## fluorite CaF2
r2SCAN meta-GGA results
volume: 13 Å³ per atom
measured: volume = 13.59 Å³/atom (diffraction)

## Tl2Hg3Te4 in C2/c
HSEsol results
volume: 32 Å³ per atom
measured: volume = 31.42 Å³/atom (293 K, diffraction)

## K3SmGa3B12S12I in P6322
PBE+D3 results
volume: 21 Å³ per atom
measured: volume = 21.05 Å³/atom (293 K, diffraction)

## half-Heusler PdErSb
HSE06+D3 results
volume: 22 Å³ per atom